* hcp Pt (P63/mmc): DFT (PBE) (remark: without LO-TO splitting) highest phonon wavenumber at q = 0 (without LO–TO splitting) 170 cm⁻¹
* D023 zirconium trialuminide, 6 GPa: DFT (PBE) N(E) within ~0.2 eV of EF 0.259 states/eV per atom
* hafnium zirconium niobium nitride Hf₄Zr₂NbN₇ (No. 12), uniaxial [001] strain of +1.5%: DFT (PBE) longest Zr–X distance (X = first-shell neighbor) 2.362 angstrom, average strain perpendicular to the loading direction -0.463 %
* barium cadmium fluoride Ba₃CdF₈ (No. 6), uniaxial [100] strain of +1.2%: DFT (PBEsol) volume 17 Å3/atom
* rock-salt vanadium monocarbide: DFT-LDA N(E) within ~0.2 eV of EF 0.547 states/eV per atom, Fermi-surface average of vF 4.786 10⁵ m/s
* cadmium metasilicate (No. 148), 2 GPa: DFT (PBE) enthalpy difference with respect to the Pmn21 structure -112.7 meV per atom
* alpha-hafnium: AM05 volume 22 Å3/atom; vs measured: volume = 22.35 Å³/atom (diffraction)
* NiInSn intermetallic (No. 8): DFT-LDA (remark: doubtful) N(E) within ~0.2 eV of EF 0.393 states/eV per atom
* HfSi2O6 (C222): DFT (PBE) calculated Eg (direct) 5.817 eV
* tungsten molybdenum telluride WMoTe₄ (No. 187), under biaxial strain of +0.8% in the (0001) plane: rev-vdW-DF2 strain energy per atom 1.367 meV per atom, avg. in-plane stress (+ = tension) 1.184 GPa
* lanthanum nickel boride La₇Ni₄B₉ (No. 12): DFT (PBE) magnetization M 0.0 μB per atom
* indium gallium oxide InGaO₃ (No. 194), under biaxial strain of -0.8% in the (0001) plane: DFT (PBE) unit cell dimension a 3.342 angstrom, unit-cell edge length c 12.31 angstrom, density 6.485 g/cm^3, nearest-neighbor distance averaged over all atoms 2.013 angstrom, shortest O–X distance (X in the first shell) 1.930 angstrom, longest O–X distance (X = first-shell neighbor) 2.211 angstrom; vs measured: unstrained InGaO3 (P63/mmc): a = 3.31, c = 12.039 Å (database record of J. Inorg. Nucl. Chem. 30)
* silicon-III: MACE-MPA-0 (machine-learned potential) G_Hill 49.99 GPa, Young's modulus (Voigt–Reuss–Hill average) 120.1 GPa, energy difference ΔE relative to the diamond-type (A4) structure 139.6 meV per atom, Voigt-Reuss-Hill Poisson ratio ν_VRH 0.201, empirical-model Hv 7.549 GPa, polycrystalline longitudinal sound velocity 7.260 km/s; vs measured: Si (Fd-3m): shear modulus = 66.6 GPa (isotropic aggregate from single-crystal data), Young's modulus = 179 GPa, Poisson's ratio = 0.279, microindentation hardness = 1150 kgf/mm², longitudinal speed of sound = 8.97 km/s
* strontium ruthenium niobium oxide Sr₂RuNbO₆ (No. 123), uniaxial [110] strain of -1%: DFT (PBE) unit cell dimension a 4.023 angstrom, unit-cell edge length c 7.983 angstrom, density 5.980 g/cm^3, nearest-neighbor distance averaged over all atoms 2.135 angstrom, shortest Sr–X distance (X in the first shell) 2.708 angstrom, longest Sr–X distance (X = first-shell neighbor) 2.965 angstrom
* rutile stannic oxide, under biaxial strain of +3% in the (001) plane: rigid-ion Morse (force field) (remark: without LO-TO splitting) highest phonon wavenumber at q = 0 (without LO–TO splitting) 791 cm⁻¹; vs measured: unstrained SnO2 (rutile (cassiterite), P42/mnm): highest zone-centre phonon = 773 cm⁻¹ (Raman)
* hafnium tin oxide HfSnO₄ (No. 65), uniaxial [100] strain of +2%: DFT (PBE) longest Sn–X distance (X = first-shell neighbor) 2.143 angstrom, average strain perpendicular to the loading direction -0.267 %